Computed values

Ba2TiSnO6 [Pmm2] by HSEsol -> calculated widest band gap in the vicinity of the Fermi level 3.244 eV, calculated highest occupied to lowest unoccupied eigenvalue gap 3.244 eV
lead(II) sulfide [P6₃mc], neutral S-site vacancy, periodic cell with 36 atoms by HSE06@PBE -> calculated widest band gap in the vicinity of the Fermi level 0.539 eV; vs lab value: undoped PbS (rock salt): band gap = 0.4 eV (end member of PbS-SrS alloy series)
BiSb3Te6, neutral Te vacancy (site 1 of 6) in a sheet, 20-atom cell by HSE06@PBE -> calculated widest band gap in the vicinity of the Fermi level 0.674 eV, calculated highest occupied to lowest unoccupied eigenvalue gap 0.674 eV
sodium manganese dioxide [P2/c], Mg substitutional on Na, substitution level 1/8 by DFT (PBE) (remark: doubtful) -> calculated widest band gap in the vicinity of the Fermi level 0.840 eV
Bi1 Rb1 Te2 [P6₃/mmc] by revPBE -> calculated widest band gap in the vicinity of the Fermi level 1.178 eV, calculated highest occupied to lowest unoccupied eigenvalue gap 1.178 eV
Ga1 In1 S2 [P6̄m2] by HSE06@PBE -> calculated widest band gap in the vicinity of the Fermi level 1.819 eV, calculated highest occupied to lowest unoccupied eigenvalue gap 1.819 eV
Hf1 O8 Si2 Zr1 [I4̄m2] by HSE06@PBE -> calculated widest band gap in the vicinity of the Fermi level 6.835 eV, calculated highest occupied to lowest unoccupied eigenvalue gap 6.835 eV
cobalt antimony sulfide [P2₁3], neutral S on the Co site, periodic cell with 24 atoms by LAK -> calculated widest band gap in the vicinity of the Fermi level 0.459 eV, calculated highest occupied to lowest unoccupied eigenvalue gap 0.000 eV; vs lab value: undoped CoSbS (pararammelsbergite type, Pbca): band gap = 0.5 eV (thermal gap, from data above 600 K, resistivity vs temperature)
HZO [I4₁/a], neutral O-site vacancy, periodic cell with 24 atoms by revPBE -> calculated widest band gap in the vicinity of the Fermi level 2.379 eV, calculated highest occupied to lowest unoccupied eigenvalue gap 1.030 eV
CdAs2O6 [P-31m], neutral O vacancy, 27-atom cell by DFT (LDA) -> calculated widest band gap in the vicinity of the Fermi level 1.242 eV, calculated highest occupied to lowest unoccupied eigenvalue gap 1.242 eV
zinc telluride [I4̄m2], at a (001) biaxial strain of -1% by DFT (LDA) -> calculated widest band gap in the vicinity of the Fermi level 1.025 eV, calculated highest occupied to lowest unoccupied eigenvalue gap 1.025 eV; vs lab value: unstrained ZnTe (cubic, F-43m): band gap = 2.2 eV (298 K)
zinc-blende magnesium selenide [F4̄3m], In substitutional on Mg, substitution level 1/27 by DFT (PBE) -> calculated widest band gap in the vicinity of the Fermi level 2.277 eV, calculated highest occupied to lowest unoccupied eigenvalue gap 0.000 eV; vs lab value: undoped MgSe (zinc blende, F-43m): band gap = 4.05 eV (300 K)
β-silicon nitride, In substitutional on Si, 8.33% In doping by HSE03 (remark: doubtful: the moment doesn't fit the electron count, so bands are partly filled on this k-mesh) -> calculated widest band gap in the vicinity of the Fermi level 4.849 eV, calculated highest occupied to lowest unoccupied eigenvalue gap 0.000 eV, M_tot per cell 0.741 Bohr magnetons, highest spin magnetic moment among all atomic sites 0.250 Bohr magnetons; vs lab value: undoped Si3N4 (amorphous): band gap = 5.0 eV (approximate value)
Ga1 N4 Sc2 Y1 [R3m], neutral Y on the Ga site, periodic cell with 32 atoms by DFT (PBE) -> calculated widest band gap in the vicinity of the Fermi level 0.347 eV, calculated highest occupied to lowest unoccupied eigenvalue gap 0.347 eV
kesterite-type copper zinc tin sulfide by WC -> calculated widest band gap in the vicinity of the Fermi level 0.209 eV, calculated highest occupied to lowest unoccupied eigenvalue gap 0.108 eV
rhombohedral Al4C3 [R-3m], Cd substituting for Al (site 2 of 2), 1 in 16 by PBE+D3(BJ) -> calculated widest band gap in the vicinity of the Fermi level 1.908 eV, calculated highest occupied to lowest unoccupied eigenvalue gap 0.000 eV; vs lab value: undoped Al4C3 (R-3m): band gap = 2.3 eV (single crystal, optical absorption)
bismuth oxysulfide [I4/mmm], F substitutional on O, substitution level 1/10 by WC -> calculated widest band gap in the vicinity of the Fermi level 0.672 eV, calculated highest occupied to lowest unoccupied eigenvalue gap 0.000 eV
Br1 Cl2 K3 [P6̄m2], neutral K-site vacancy (next to 6 Cl), periodic cell with 24 atoms by PBE0 -> calculated widest band gap in the vicinity of the Fermi level 6.080 eV, calculated highest occupied to lowest unoccupied eigenvalue gap 0.000 eV
Al5 As6 In1 [Cm] by hybrid DFT (HSE06) -> calculated widest band gap in the vicinity of the Fermi level 2.336 eV, calculated highest occupied to lowest unoccupied eigenvalue gap 2.336 eV
AlTaN2O [Cc], neutral N vacancy (next to 1 Al and 2 Ta), 40-atom cell by hybrid DFT (HSE06) -> calculated widest band gap in the vicinity of the Fermi level 1.746 eV, calculated highest occupied to lowest unoccupied eigenvalue gap 1.044 eV, M_tot per cell 1 Bohr magnetons, highest spin magnetic moment among all atomic sites 0.092 Bohr magnetons
BTO [Pm] by DFT (r2SCAN) -> calculated widest band gap in the vicinity of the Fermi level 2.127 eV, calculated highest occupied to lowest unoccupied eigenvalue gap 2.127 eV; vs lab value: BaTiO3 (tetragonal, P4mm): band gap = 3.3 eV
Al1 In1 N2 [I4̄2d], Sn substitutional on In, (001) biaxial strain ε_∥ = +1.2% (ordered-cell indexing), 1 of 8 sublattice sites by DFT (PBEsol) -> calculated widest band gap in the vicinity of the Fermi level 1.168 eV, calculated highest occupied to lowest unoccupied eigenvalue gap 0.000 eV; vs lab value: Al0.5In0.5N (alloy, wurtzite, P63mc): optical gap = 2.56 eV (film, sputtered on sapphire, degenerate n-type 10^20-10^21 cm-3, Burstein-Moss shifted)
Ge1 Si14 Sn1 [P4̄2m] by PW91 -> calculated widest band gap in the vicinity of the Fermi level 0.340 eV, calculated highest occupied to lowest unoccupied eigenvalue gap 0.340 eV
Mo3 S5 Se3 W1 [Cm], Re substitutional on Mo (site 1 of 3), substitution level 1/6 by GFN1-xTB (tight binding) (remark: doubtful: it relaxed to a cell whose proportions differ from the given one's by over 8%) -> calculated widest band gap in the vicinity of the Fermi level 0.390 eV, calculated highest occupied to lowest unoccupied eigenvalue gap 0.000 eV